{"formula": "rock-salt neodymium monotelluride", "xc": "the Hubbard-I limit (on PBEsol, with multiplets scaled to measurement)", "f ion's valence in the Hubbard-I limit": 3, "energy to bring an electron from the filled bands into the f shell, in the Hubbard-I limit [eV]": 1.0}
{"formula": "KPrS2", "sg": "R-3m, No. 166", "xc": "the Hubbard-I limit (on PBEsol, with multiplets scaled to measurement)", "f ion's valence in the Hubbard-I limit": 3, "energy to bring an electron from the filled bands into the f shell, in the Hubbard-I limit [eV]": 4.1}